When Hf1 Ni2 Si2 (I4/mmm, no. 139) is calculated with rSCAN, the density of states within about 0.2 eV of the Fermi level is 0.484 states/eV per atom.

When Al1 Co1 (P2₁3, no. 198) is calculated with GGA-PBE, the density of states within about 0.2 eV of the Fermi level is 0.805 states/eV per atom.

We ran GGA-PBEsol on As1 Mo2 Sb1 (P6̄m2, no. 187) and found that its density of states within about 0.2 eV of the Fermi level is 0.561 states/eV per atom, its mean Fermi velocity is 4.723 10⁵ m/s, its shear modulus (Hill average) is 95.67 GPa, its Young's modulus (Hill average) is 243.4 GPa, its elastic constant C11 is 244.7 GPa and its elastic constant C12 is 103.2 GPa.

When hexagonal TiB₂ is calculated with r2SCAN meta-GGA, the density of states within about 0.2 eV of the Fermi level is 0.126 states/eV per atom.

We ran GGA-PBEsol on Ga1 In2 (Fm3̄m, no. 225) (lattice parameters set to PtIn₂ values) and found that its density of states within about 0.2 eV of the Fermi level is 0.439 states/eV per atom, its Drude plasma energy (mean over directions) is 9.500 eV and its resistivity times mean free path, ρλ (mean over directions) is 7.544 10⁻¹⁶ Ω m².

We ran r2SCAN meta-GGA on alpha-Ti (-0.8% equibiaxial strain in (0001)) and found that its density of states within about 0.2 eV of the Fermi level is 0.897 states/eV per atom, its mean Fermi velocity is 2.994 10⁵ m/s, its Drude plasma energy (mean over directions) is 3.877 eV, its Drude plasma energy (in the basal plane) is 3.775 eV, its Drude plasma energy (along c) is 4.074 eV and its resistivity times mean free path, ρλ (mean over directions) is 12.16 10⁻¹⁶ Ω m². Measurements on unstrained Ti (P63/mmc) find a plasma energy of 2.52 eV (Drude fit by eye to infrared optical constants).

We ran GGA-PBEsol on B2 TaMo (lattice parameters set to WMo values) and found that its density of states within about 0.2 eV of the Fermi level is 0.523 states/eV per atom, its shear modulus (Hill average) is 109.1 GPa, its Young's modulus (Hill average) is 292.2 GPa, its elastic constant C11 is 490.4 GPa, its elastic constant C12 is 209.1 GPa and its elastic constant C44 is 92.00 GPa.

We ran r2SCAN meta-GGA on C1 Mo1 Ti1 (I4̄m2, no. 119) (lattice parameters set to VMoC values) and found that its density of states within about 0.2 eV of the Fermi level is 0.509 states/eV per atom, its Drude plasma energy (mean over directions) is 3.268 eV, its Drude plasma energy (in the basal plane) is 3.472 eV, its Drude plasma energy (along c) is 2.817 eV, its resistivity times mean free path, ρλ (mean over directions) is 15.54 10⁻¹⁶ Ω m² and its resistivity times mean free path, ρλ (in the basal plane) is 14.89 10⁻¹⁶ Ω m².

When Pt2 Sn1 Y1 (Fm3̄m, no. 225) is calculated with DFT-LDA, the density of states within about 0.2 eV of the Fermi level is 0.495 states/eV per atom and the mean Fermi velocity is 7.276 10⁵ m/s.

We ran GGA-PBE on Al3 Pt2 (P3̄m1, no. 164) (-1.5% equibiaxial strain in (0001)) and found that its density of states within about 0.2 eV of the Fermi level is 0.168 states/eV per atom.

When NiB (Cmcm) is calculated with r2SCAN meta-GGA, the density of states within about 0.2 eV of the Fermi level is 0.269 states/eV per atom, the mean Fermi velocity is 4.826 10⁵ m/s, the Drude plasma energy (mean over directions) is 5.095 eV and the resistivity times mean free path, ρλ (mean over directions) is 10.81 10⁻¹⁶ Ω m².

When Al2 Nb1 Ru1 (I4̄m2, no. 119) is calculated with GGA-PBE, the density of states within about 0.2 eV of the Fermi level is 0.544 states/eV per atom and the mean Fermi velocity is 3.662 10⁵ m/s.

We ran DFT-LDA on B11 TiAu (P4/nmm) and found that its density of states within about 0.2 eV of the Fermi level is 0.501 states/eV per atom and its mean Fermi velocity is 4.085 10⁵ m/s.

We ran DFT-LDA on C3 Hf2 Ta1 (P3̄m1, no. 164) and found that its density of states within about 0.2 eV of the Fermi level is 0.231 states/eV per atom, its shear modulus (Hill average) is 221.2 GPa, its Young's modulus (Hill average) is 531.7 GPa, its elastic constant C11 is 581.5 GPa, its elastic constant C12 is 142.6 GPa and its elastic constant C13 is 167.3 GPa.

When fcc Ca (Fm-3m) (+2% biaxial strain in the (111) plane, other dimensions held) is calculated with PBE+D4, the density of states within about 0.2 eV of the Fermi level is 1.322 states/eV per atom, the mean Fermi velocity is 3.957 10⁵ m/s, the Drude plasma energy (mean over directions) is 4.216 eV, the Drude plasma energy (along c) is 4.178 eV, the resistivity times mean free path, ρλ (mean over directions) is 12.70 10⁻¹⁶ Ω m² and the resistivity times mean free path, ρλ (in the basal plane) is 12.85 10⁻¹⁶ Ω m².

We ran GGA-PBEsol on Ca1 F3 Ni1 (Pm3̄m, no. 221) and found that its density of states within about 0.2 eV of the Fermi level is 0.384 states/eV per atom, its spin polarisation near the Fermi level is -80.07 % and its largest spin moment on one atom is 1.112 μB.

When NaCl-type ScSb (P = 4.5 GPa) is calculated with BLYP, the density of states within about 0.2 eV of the Fermi level is 0.169 states/eV per atom and the mean Fermi velocity is 6.351 10⁵ m/s.

When Al2 Ni1 Rh1 (P4/mmm, no. 123) is calculated with r2SCAN meta-GGA, the density of states within about 0.2 eV of the Fermi level is 0.402 states/eV per atom and the mean Fermi velocity is 4.746 10⁵ m/s.

We ran optB88-vdW on BaAu2 (P6/mmm) (-1% biaxial strain in the (10-10) plane) and found that its density of states within about 0.2 eV of the Fermi level is 0.319 states/eV per atom, its mean Fermi velocity is 6.299 10⁵ m/s, its energy relative to the unstrained cell is 1.045 meV/atom and its mean in-plane stress, positive in tension is -0.555 GPa.

When α-Al (P = 6 GPa) is calculated with GGA-PBEsol, the density of states within about 0.2 eV of the Fermi level is 0.373 states/eV per atom, the mean Fermi velocity is 14.65 10⁵ m/s, the shear modulus (Hill average) is 46.90 GPa, the Young's modulus (Hill average) is 123.1 GPa, the elastic constant C11 is 160.8 GPa and the elastic constant C12 is 83.33 GPa. In experiments on Al (Fm-3m) at ambient pressure, the shear modulus is 25 GPa (approximate), the Young's modulus is 70 GPa (thin rod) and the C12 is 61 GPa (single crystal, 300 K). In experiments on Al (fcc, Fm-3m) at ambient pressure, the C11 is 108 GPa.

When Mo1 N3 Ti2 (I4/mmm, no. 139) is calculated with GGA-PBEsol, the density of states within about 0.2 eV of the Fermi level is 0.499 states/eV per atom, the shear modulus (Hill average) is 148.0 GPa, the Young's modulus (Hill average) is 385.0 GPa, the elastic constant C11 is 520.8 GPa, the elastic constant C12 is 306.8 GPa and the elastic constant C13 is 141.1 GPa.

We ran rev-vdW-DF2 on Mo3 Ta1 (Cmmm, no. 65) and found that its density of states within about 0.2 eV of the Fermi level is 0.483 states/eV per atom and its mean Fermi velocity is 7.100 10⁵ m/s.

We ran r²SCAN+rVV10 on Cu3Au-type VIr₃ and found that its density of states within about 0.2 eV of the Fermi level is 0.482 states/eV per atom and its mean Fermi velocity is 5.188 10⁵ m/s.

We ran r2SCAN meta-GGA on RhIrAl2 (P4/mmm) (on the lattice of RhNiAl2) and found that its density of states within about 0.2 eV of the Fermi level is 0.225 states/eV per atom and its mean Fermi velocity is 4.856 10⁵ m/s.

When C2 Hf1 N1 Ti2 (I4mm, no. 107) is calculated with PW91, the density of states within about 0.2 eV of the Fermi level is 0.261 states/eV per atom.

We ran r2SCAN meta-GGA on Ca1 Cu1 P1 (P6₃/mmc, no. 194) (remark: doubtful) and found that its density of states within about 0.2 eV of the Fermi level is 0.051 states/eV per atom.

We ran GGA-PBE on C1 N1 Nb2 (P4/mmm, no. 123) and found that its density of states within about 0.2 eV of the Fermi level is 0.415 states/eV per atom and its mean Fermi velocity is 8.319 10⁵ m/s.

We ran r2SCAN meta-GGA on Al1 Ru2 Ta3 (P4/mmm, no. 123) and found that its density of states within about 0.2 eV of the Fermi level is 0.596 states/eV per atom, its Drude plasma energy (mean over directions) is 3.888 eV, its Drude plasma energy (in the basal plane) is 4.554 eV, its Drude plasma energy (along c) is 1.964 eV, its resistivity times mean free path, ρλ (mean over directions) is 14.50 10⁻¹⁶ Ω m² and its resistivity times mean free path, ρλ (in the basal plane) is 10.64 10⁻¹⁶ Ω m².

When Al1 Ba1 Ge1 (I4₁md, no. 109) is calculated with r2SCAN meta-GGA, the density of states within about 0.2 eV of the Fermi level is 0.581 states/eV per atom.

We ran GGA-PBEsol on C3 Nb1 Ta1 W1 (I4mm, no. 107) and found that its density of states within about 0.2 eV of the Fermi level is 0.385 states/eV per atom.

We ran PBE+SOC on antifluorite Mg₂Sn (P = 2 GPa) (remark: doubtful) and found that its density of states within about 0.2 eV of the Fermi level is 0.082 states/eV per atom.

When Al4 Cu1 Rh1 (I422, no. 97) is calculated with RPBE (remark: doubtful), the density of states within about 0.2 eV of the Fermi level is 0.368 states/eV per atom.